Calculated properties

Within DFT-r2SCAN, Sr3CaN2Br2 in R-3m is found to have an electron effective mass of 0.47 m₀.

La3RuZn2 intermetallic in P4/mmm ((001)-plane biaxial strain: -2.4%) was studied in HISS, where its calculated bandgap energy equals 0.0 eV.

Within DFT-r2SCAN, lead diselenide (PbSe2) in I4/mcm (uniaxial strain ε = -1.5% along [100]) is found to have an energy relative to the unstrained structure of 0.463 meV atom⁻¹ and an applied uniaxial stress (σ > 0 for tension) of -0.368 GPa.

Lu2O2Te in P-3m1 was studied in DFT-PBEsol, where its arithmetic mean of the Voigt and Reuss shear moduli equals 66.19 GPa, its Young's modulus E in the Hill approximation equals 166.1 GPa, its elastic modulus C11 equals 188.1 GPa, its elastic modulus C12 equals 75.03 GPa and its elastic modulus C13 equals 69.74 GPa.

Within DFT-PBEsol, La3Ge (lanthanum germanide) in I4/mmm (at the lattice parameters of La3Sn) (remark: doubtful) is found to have a bare c-axis plasma frequency ωp,c of 4.218 eV.

AlAs3Ga2In2P2 in Cm was studied in DFT-r2SCAN, where its electron effective mass equals 0.08 m₀.

Within DFT-HSE06, Ca2WO5 (calcium tungsten oxide) in C2/c is found to have a reciprocal of the direction-averaged inverse hole effective mass of 1.901 m₀, an arithmetic mean of the Voigt and Reuss shear moduli of 62.70 GPa, a Young's modulus E in the Hill approximation of 154.4 GPa, an ω_max(Γ) of the simulation cell of 930.9 cm-1, a Poisson's ratio (Hill) of 0.232 and a polycrystalline longitudinal elastic wave velocity vl of 5.756 km/s.

Within SCAN, NiCu4 intermetallic in I4/m (remark: doubtful: it includes the strain energy of another functional's geometry) is found to have an E_f of 0.0 eV per atom.

ZrNbSi2 (zirconium niobium silicide) in P21/m was studied in PET-OMat-S (machine-learned potential), where its V/N equals 17 Å³/atom.

D023 InPd3 ((100)-plane biaxial strain: +2%) was studied in PET-MAD-S 1.6 (machine-learned potential), where its V/N equals 16 Å³/atom.

chlorine (Cl) in Cmce (under 8 GPa) was studied in HSE06+D3 (remark: without LO-TO splitting), where its highest phonon wavenumber at q = 0 (without LO–TO splitting) equals 548 cm-1. Measurements on Cl (Cmce) at ambient pressure find a highest zone-centre phonon of 540 cm⁻¹ (15 K, Raman spectroscopy).

Mn2CoAl in F-43m (+1.5% biaxial strain in the (110) plane) was studied in DFT-PBEsol (remark: doubtful), where its largest on-site spin moment equals 2.481 Bohr magnetons, its energy relative to the unstrained structure equals 6.236 meV atom⁻¹ and its direction-averaged in-plane stress σip (positive for tension) equals 5.725 GPa.

BaCaO6Se2 in R-3 was studied in SevenNet-0+D3(BJ) (machine-learned potential), where its arithmetic mean of the Voigt and Reuss shear moduli equals 21.54 GPa, its Young's modulus E in the Hill approximation equals 56.74 GPa, its elastic modulus C11 equals 102.5 GPa, its elastic modulus C12 equals 46.21 GPa, its elastic modulus C13 equals 37.91 GPa and its elastic modulus C33 equals 51.77 GPa.

Within MACE-MPA-0 (machine-learned potential), CdPb2S3 (cadmium lead sulfide) in Immm is found to have an E_f of -0.5 eV per atom.

Zr2PdZn intermetallic in P4/mmm was studied in N12, where its E_f equals -0.4 eV per atom.

Within DFT-PBEsol, Sn5C3 (tin carbide) in I-42m is found to have an elastic modulus C44 of 69.77 GPa, a Poisson's ratio (Hill) of 0.268, an empirically predicted hardness HV of 7.758 GPa, a polycrystalline longitudinal elastic wave velocity vl of 4.940 km/s, an isotropic aggregate VS of 2.782 km/s and a Debye temperature ΘD from the average sound velocity of 341.3 K.